Simulation summary

| Compound | Space group | System | Theory | Remark | Result | measured |
|---|---|---|---|---|---|---|
| GaAl$_6$P$_7$ | R3 | neutral aluminum vacancy (site 2 of 2), 28-atom cell, from the pure elements | DFT (PBEsol) | doubtful | formation energy 5.20 eV | - |
| TiNiAl$_2$ (11-20) surface | P3m1 | 7.0 Å film | BEEF-vdW | doubtful: it includes the strain energy of another functional's geometry | surface energy 1.44 J/m2 | - |
| Ta$_2$NbIn$_2$S$_6$ | C2 | neutral interstitial sulfur, 33-atom cell, from the pure elements | optB88-vdW | doubtful: it includes the strain energy of another functional's geometry | formation energy 0.68 eV | - |
| La6InSn2 | P-62m | (10-10) surface, 15.0 Å film | DFT-LDA | - | work function 2.87 eV | - |
| Ba$_2$MgAu$_3$Zn$_4$ | P-4m2 | substitutional manganese on the magnesium site, 1 in 4 | DFT (r2SCAN) | - | lattice constant a 4.464 Å; lattice constant c 11.51 Å; mean distance from the doped site to its 4 nearest neighbours 2.666 Å; change in volume per atom -0.561 % | - |
| CdHg4Se2S3 | C2 | - | PET-OMAD-S (machine-learned potential) | - | transverse speed of sound in a polycrystal 1.393 km/s; elastic Debye temperature 157.0 K | - |
| MgHgZnTe$_3$ | Cm | substitutional bismuth on the mercury site, 1 in 6 | WC | doubtful: it includes the strain energy of another functional's geometry | substitution energy 1.50 eV | - |
| BaAu$_2$Sn$_2$ (100) surface | P4/nmm | 4.8 Å film | DFT (r2SCAN) | - | mean distance to the nearest neighbour 2.835 Å; distance between the film's outermost nuclei 2.933 Å; shortest distance between two atoms 2.704 Å | - |
| Pb2CdSe2Te | P-3m1 | neutral Te-on-Pb antisite, 24-atom cell, from the pure elements | MACE-MPA-0 (machine-learned potential) | - | formation energy 1.45 eV | - |
| MgCN2 | R-3m | Bi substituting for Mg, 1 in 8 | DFT (r2SCAN) | - | lattice constant a 3.391 Å; lattice constant c 14.10 Å; mean distance from the doped site to its 6 nearest neighbours 2.478 Å; change in volume per atom 7.765 % | - |
| RaCoTeO$_6$ | P312 | neutral copper interstitial, 27-atom cell, from the pure elements | DFT (r2SCAN) | - | formation energy 0.87 eV | - |
| K$_2$HfTaO$_6$ | Fm-3m | substitutional lanthanum on the potassium site, 1 in 8 | optB88-vdW | - | density of states within about 0.4 eV of the Fermi level 0.356 states/eV per atom | - |
| TiMn$_2$O$_6$ | P-31m | - | GAM | not the ground state | net magnetic moment 0.67 μB/atom | - |
| Cs$_2$LiIrBr$_6$ (11-20) surface | P-3m1 | 14.9 Å film | DFT-LDA | - | ionization energy 5.28 eV | - |
| MgTl$_2$SiTe$_3$Se | Cm | - | hybrid DFT (HSE06) | - | volume 31.5 Å³/atom | - |
| inverse spinel nickel gallate | Imma | substitutional nitrogen on the oxygen site (next to 3 Ga and 1 Ni), 1 in 16 | r2SCAN+rVV10 | not the ground state | computed widest gap near the Fermi level 0.516 eV; computed gap between filled and empty levels 0.469 eV | NiGa2O4 (alloy, Fd-3m): band gap 3.8 eV (film, spectroscopic ellipsometry) |
| zirconium monogermanide (010) surface | Cmcm | 10.1 Å film | hybrid DFT (HSE06) | - | work function 3.35 eV | - |
| Ba$_2$Ir$_2$SnSi | P4mm | substitutional bismuth on the tin site, 1 in 4 | OFR2 | - | density of states within about 0.4 eV of the Fermi level 0.595 states/eV per atom | - |
| LaFe (11-20) surface | R-3m | 3.9 Å film | DFT (r2SCAN) | - | density of states within about 0.2 eV of the Fermi level 0.874 states/eV per atom; spin polarisation near the Fermi level -22.32 %; largest spin moment on one atom 2.543 μB | - |
| Sc$_2$Au$_4$ZnGa | R-3m | - | DFT (r2SCAN) | - | lattice constant a 4.630 Å; lattice constant c 22.68 Å; density 11.98 g/cm³; mean distance to the nearest neighbour 2.806 Å; shortest distance between two atoms 2.783 Å | - |
| Zr$_7$CrN$_8$ | R-3m | neutral chromium-on-zirconium antisite defect (site 1 of 4), 48-atom cell | r2SCAN+rVV10 | - | density of states within about 0.4 eV of the Fermi level 0.321 states/eV per atom; spin polarisation near the Fermi level -3.56 %; net spin moment of the cell 9.509 μB; largest spin moment on one atom 2.486 μB | - |
| In3N2P | P3m1 | Si substituting for In (site 3 of 6), 1 in 18 | DFT (PBEsol) | - | density of states within about 0.4 eV of the Fermi level 0.081 states/eV per atom | - |
| In$_8$Ga | I4/mmm | - | MS-PBEl | - | computed band gap 0.00 eV | - |
| perovskite YbCoO$_3$ (001) surface | - | 10.0 Å film | DFT (r2SCAN) | - | surface energy 1.94 J/m2 | - |
| Co$_3$AgCu$_2$ (11-20) surface | P3m1 | 3.8 Å film | DFT (r2SCAN) | - | net magnetic moment 0.95 μB/atom | - |
| Ag$_2$RhBr$_6$ | P-31m | atomically thin sheet, 1 layer | HSE06+D3(BJ) | - | work function 6.98 eV | - |
| TaRu3 | P63/mmc | (0001) surface, 4.3 Å film | r2SCAN+D3(BJ)-ATM | - | density of states within about 0.2 eV of the Fermi level 1.149 states/eV per atom | - |
| Sc$_4$PtAu$_3$ | Pmmm | neutral scandium vacancy (next to 4 Au and 4 Pt), 32-atom cell, from the pure elements | hybrid DFT (HSE06) | doubtful: it includes the strain energy of another functional's geometry | formation energy 1.67 eV | - |
| Ca$_2$PbI$_6$ | P-31m | neutral oxygen interstitial, 27-atom cell, from the pure elements | r2SCAN+rVV10 | - | formation energy -0.44 eV | - |
| La$_2$YLu$_3$O$_9$ | P3m1 | substitutional sulfur on the oxygen site (site 7 of 9), 11.1% S | rev-vdW-DF2 | - | computed widest gap near the Fermi level 2.837 eV; computed gap between filled and empty levels 2.837 eV | - |
| Mg$_3$CdS$_4$ | P-43m | substitutional gallium on the cadmium site, 1 in 8 | TASK | - | largest spin moment on one atom 0.401 μB | - |
| TaRu3Ge2 | - | (101) film, about 11 Å thick (on the ordered crystal's own axes), with Ni for the outermost Ru | DFT (PBEsol) | - | mean distance to the nearest neighbour 2.519 Å; height between the outermost atoms 10.63 Å; distance from a replaced site to the nearest atom of the rest of the film 2.386 Å | - |